Formula & Symmetry & Case & Method & Result & experiment \\
\hline
Hg2SeTe & P3m1 & on the lattice of Cd2SeTe & PET-OMat-S (machine-learned potential) & lowest zone-center optical phonon frequency (negative if imaginary) 18.96 cm^-1 & - \\
α-gallium oxide & - & +1.2% biaxial strain parallel to (0001) & r²SCAN & lowest zone-center optical phonon frequency (negative if imaginary) 153.9 cm^-1; average electronic part of the relative permittivity 4.069; long-wavelength index of refraction (isotropic average) 2.017; signed birefringence (nε − nω) -0.045 & Ga2O3 (R-3c): refractive index = 2.01 (film, 269 nm, at 633 nm, spectroscopic ellipsometry); unstrained Ga2O3 (α, corundum, R-3c): electronic permittivity = 3.69 \\
orthorhombic Y-Ag compound YAg & Cmcm & - & r²SCAN & lowest zone-center optical phonon frequency (negative if imaginary) 88.66 cm^-1 & - \\
high-temperature clinoenstatite (magnesium metasilicate) & C2/c & +1% strain applied along the [100] axis & GGA-PBE & lowest zone-center optical phonon frequency (negative if imaginary) 120.5 cm^-1; average electronic part of the relative permittivity 2.779; long-wavelength index of refraction (isotropic average) 1.667 & unstrained MgSiO3 (Pbca): electronic permittivity = 2.76 (along a, 60 K, polarised infrared reflectance); unstrained MgSiO3 (clinoenstatite): refractive index = 1.654 (at 589 nm, single value for biaxial crystal) \\
tetragonal lithium gallium aluminum telluride Li2GaAlTe4 & I-4 & - & PET-MAD-S 1.6 (machine-learned potential) & lowest zone-center optical phonon frequency (negative if imaginary) 49.36 cm^-1 & - \\
rhombohedral gallium tantalum carbide GaTaC2 & R3m & using the GaVC2 cell parameters & GGA-PBE & lowest zone-center optical phonon frequency (negative if imaginary) 110.5 cm^-1 & - \\
tetragonal YSbGa4Al2N8 & I-4m2 & - & PET-OMat-S (machine-learned potential) & lowest zone-center optical phonon frequency (negative if imaginary) 65.50 cm^-1 & - \\
tetragonal ordered InP0.5As0.5 & P-4m2 & +2% axial strain along [001] at fixed cross-section & SevenNet-l3i5+D3(BJ) (machine-learned potential) & lowest zone-center optical phonon frequency (negative if imaginary) 62.62 cm^-1 & - \\